DFT results

Crystal	Space group	Case	Functional	Result	experimental value
Co3NiAlSi3	R3	-	DFT (r2SCAN)	mean atomic volume 10.9 Å3/atom	-
AsPV6	Pm-3	double counting: fixed, bands: r2scan, kelvin: 600	r2SCAN+DMFT at 600 K with a fixed double counting, paramagnetic	band gap of the paramagnetic state from DMFT 0.0 eV; mass enhancement m*/m from DFT+DMFT 1.20; Sommerfeld coefficient γ per formula unit from DMFT 7.6 mJ/(mol K²); maximum persistent local magnetic moment along one axis in the paramagnetic state (DMFT) 0.10 μ_B; maximum DMFT instantaneous local moment √⟨m_z²⟩ 1.80 μ_B	-
Al3SbTe3	R3m	-	hybrid DFT (HSE06)	calculated Eg^dir 1.43 eV	-
Mo2NaO15P3RhTl	P-1	-	r2SCAN+U	mean atomic volume 13.1 Å3/atom	-
BY7	Pmma	-	DFT (r2SCAN)	calculated band gap 0.00 eV	-
GaLiMn2	Fm-3m	-	DFT (r2SCAN)	enthalpy of formation -0.20 eV/atom	-
AlCdGaS4	I-4	gap: G0W0, wavelength: 589, thickness: 500	r2SCAN with independent particles and G0W0's gap, at 589 nm	real part of the refractive index at 589 nm (provided the direct gap exceeds the photon energy) 2.24; optical birefringence at λ = 589 nm (provided ħω is below the direct bandgap) 0.010	-
CaPo4Y2	C2/m	-	r2SCAN+rVV10	modulus of elasticity in shear 20 GPa; elastic modulus (E) 50 GPa	-
Au4S3Sr	P4/nmm	-	DFT (r2SCAN)	enthalpy of formation -0.51 eV/atom	-
YPO4	P21/c	-	DFT (r2SCAN)	volumetric mass density 4.48 g/cc; decomposition energy ΔEd (compound minus competing phases) 38 meV/atom; E_coh 6.41 eV/atom	YPO4 (I41/amd): density 4.31 g/cm³
AlO4P	R3m	-	DFT (r2SCAN)	mean atomic volume 16.8 Å3/atom	AlO4P (P3121): volume 12.89 Å³/atom (diffraction)
BaFe2O3	I41/amd	-	DFT (r2SCAN)	modulus of elasticity in shear 24 GPa; elastic modulus (E) 67 GPa	-
B2MoO6	Pmn21	-	DFT (r2SCAN)	mean atomic volume 12.0 Å3/atom	-
CaFeMnN4Nb	P-421m	-	hybrid DFT (HSE06)	calculated band gap 0.28 eV	-
Co5K3Mg3O24Te4	P312	spin-paired calculation	r2SCAN+rVV10	volumetric mass density 4.04 g/cc; E_coh 4.49 eV/atom	-
SnGe2Sb	C2/m	-	r2SCAN+rVV10	magnetic moment per atom 0.00 Bohr magnetons per atom	-
Fe3Ga14La2	I4mm	u: 5.6, double counting: fixed, bands: r2scan, kelvin: 600	r2SCAN+DMFT at 600 K with U = 5.6 eV and a fixed double counting, paramagnetic	band gap of the paramagnetic state from DMFT 0.0 eV; maximum persistent local magnetic moment along one axis in the paramagnetic state (DMFT) 0.95 μ_B; maximum DMFT instantaneous local moment √⟨m_z²⟩ 1.94 μ_B	-
O6Pb3Ti	Cmc21	-	hybrid DFT (HSE06)	calculated Eg^dir 2.14 eV	-
Nb2Ni3P4	C2/m	-	r2SCAN+rVV10	magnetic moment per atom 0.00 Bohr magnetons per atom	-
MgSc4Si2	P31m	-	DFT (r2SCAN)	mean atomic volume 21.4 Å3/atom	-
NiPd2O3	Pnma	-	DFT (r2SCAN)	largest local moment 1.49 μ_B; magnetization 0.00 T; energy of the lowest non-ferromagnetic order relative to the ferromagnetic state -16 meV per magnetic atom	-
Ga7Ge2	C2/m	-	DFT (r2SCAN)	mean atomic volume 20.6 Å3/atom	-
A15 GaNb3	-	-	DFT (r2SCAN)	magnetic moment per atom 0.00 Bohr magnetons per atom	-
AlN	Fm-3m	-	diffusion Monte Carlo on cohesion (with LDA's fixed nodes, against r2SCAN)	diffusion Monte Carlo correction to the cohesive energy -0.03 eV/atom	-